DFT results

γ-GeTe; PET-OMat-S (machine-learned potential) (remark: doubtful: it includes the strain energy of another functional's geometry); formation enthalpy -0.08 eV atom⁻¹ [experiment: GeTe (R3m): formation enthalpy -49.5 kJ/mol (powder, 298 K)]
NbW2CN2 [Cm]; DFT (r2SCAN); calculated band gap 0.00 eV